beta-GaS (space group P63/mmc)
functional: Boltzmann equation in r2SCAN+rVV10
fraction of the phonon thermal conductivity carried by interband tunneling at 300 K (r2SCAN BTE): 0.16 %
κL anisotropy (max/min) at 300 K from the r²SCAN phonon BTE: 13.24
lowest directional κL at 300 K (r2SCAN, phonon BTE): 3.06 W/(m K)
mean relative spectral width of the phonon modes at 300 K from Boltzmann transport theory at the r²SCAN level: 0.47 %
BTE-calculated mean phonon thermal conductivity κph at 300 K using the r²SCAN functional: 27.99 W/(m K)
measured: thermal conductivity 10 W/(m K) (single crystal, in the basal plane, 295 K, steady-state heat flow)